Computed values

Task: estimate the DFT (PBE) result for the (100) surface of TaSiAs [P4/nmm] (8.8 Å film).
Answer: density of states within about 0.2 eV of the Fermi level 0.504 states/eV per atom

Task: estimate the DFT (PBE) result for Sr$_{3}$BaO$_{4}$ [Pm-3m].
Answer: volume 19 Å³ per atom

Q: What does BLYP give for the (110) surface of ThSi2-type BaGe2 [I41/amd] (6.7 Å film) (remark: doubtful: it includes the strain energy of another functional's geometry)?
A: The surface energy is 0.3 J/m².

Q: What does PET-OMat-S (machine-learned potential) give for V2CrTa3C6 [P-6]?
A: The elastic Debye temperature is 490.1 K.

Task: estimate the DFT (PBEsol) result for PdNiGe [P4/nmm].
Answer: lattice constant a 3.582 Å and lattice constant c 6.209 Å
In experiments on it, a = 3.595, c = 6.272 Å (PbFCl type, X-ray diffraction).

Task: estimate the PBE+D3+SOC result for a two-dimensional crystal of hexagonal gallium telluride (3 layers).
Answer: ionization potential 4.6 eV
Measurements on GaTe (C2/m) find an ionisation energy of 4.95 eV.

Task: estimate the SCAN result for titanium orthosilicate [Pmc2$_{1}$].
Answer: calculated band gap 4.2 eV

Task: estimate the rev-vdW-DF2 result for a rutile vanadium dioxide(001) slab (4.3 Å film) (remark: doubtful: it includes the strain energy of another functional's geometry).
Answer: surface energy 1.7 J/m²

Q: What does HSE06@PBE give for a sheet of WSeTe [P63mc] (3 layers) (remark: doubtful: the step to a band edge, which was taken from another method's bands, may not hold here)?
A: The electron affinity is 4.7 eV.

Q: What does r2SCAN+rVV10 give for a neutral Sc-on-In antisite (site 2 of 2) in In$_{3}$Sc$_{4}$N$_{7}$ [C2/m] (28-atom cell, from the pure elements) (remark: doubtful: it includes the strain energy of another functional's geometry)?
A: The defect formation energy is -4.5 eV.

Q: What does r2SCAN+rVV10 give for SnPbO$_{2}$ [Pmm2] (remark: doubtful: it includes the strain energy of another functional's geometry)?
A: The energy of formation is -1.3 eV per atom.

Q: What does LDA (VWN) give for a tungsten(111) slab [Im-3m] (10.9 Å film)?
A: The calculated band gap is 0.0 eV.
When bulk W (Im-3m) is measured, the band gap is 0 eV (a metal, no gap).

Task: estimate the PBE+D3(BJ) result for rock-salt sodium bromide.
Answer: mean electronic relative permittivity 2.841, long-wavelength refractive index (mean over directions) 1.685 and birefringence (extraordinary less ordinary index) 0.000
When it is measured, the electronic permittivity is 2.62 (square of refractive index, labelled sodium D line) and the refractive index is 1.616 (at 2000 nm).

Q: What does PET-MAD-S 1.6 (machine-learned potential) give for a Mo$_{2}$WTa$_{2}$(100) slab [C2/m] (19.6 Å film)?
A: The surface energy is 3.0 J/m².

Task: estimate the DFT (PBEsol) result for HgCd$_{4}$SSe$_{4}$ [R3m].
Answer: shear modulus (Hill average) 15.03 GPa, Young's modulus (Hill average) 41.22 GPa, elastic constant C11 78.37 GPa, elastic constant C12 43.83 GPa, elastic constant C13 38.33 GPa and elastic constant C33 83.71 GPa

Q: What does HSE06+D3(BJ) give for a N substitutional on O in 2H-silver gallium oxide [P6$_{3}$/mmc] (25% N)?
A: The net spin moment of the cell is 1 μB and the largest spin moment on one atom is 0.633 μB.

Q: What does r2SCAN+D3(BJ) give for a neutral vacant Ga site in GaInSe$_{2}$ [P-3m1] (32-atom cell)?
A: The mean outward shift of the defect site's first shell of neighbours is -0.536 Å and the largest shift of a host atom is 1.137 Å.

Q: What does DFT (PBEsol) give for CdCu$_{2}$SiSe$_{4}$ [I-4]?
A: The lattice constant a is 5.608 Å and the lattice constant c is 11.24 Å.

Task: estimate the revPBE result for Ga$_{3}$Al$_{5}$PAs$_{7}$ [Cm].
Answer: calculated band gap 1.2 eV

Task: estimate the DFT (PBEsol) result for ZnBe$_{3}$O$_{4}$ [Amm2].
Answer: volume 8 Å³ per atom

Q: What does r2SCAN+rVV10 give for beta-MnO2 [P42/mnm]?
A: The density of states within about 0.4 eV of the Fermi level is 0.040 states/eV per atom and the largest spin moment on one atom is 2.370 μB.
As measured, it has an ordered moment of 2.34 μB (rutile, for Mn, neutron scattering).

Task: estimate the DFT (r2SCAN) result for cubic CsPbBr3 [Pm-3m].
Answer: mean electron mass 0.23 electron masses

Q: What does Stillinger-Weber (force field) give for Zn$_{2}$SeTe [P3m1]?
A: The volume is 26 Å³ per atom.

Task: estimate the DFT (PBEsol) result for a TiHfGeSi$_{3}$(100) slab [C2] (8.6 Å film) (remark: doubtful).
Answer: density of states within about 0.2 eV of the Fermi level 0.444 states/eV per atom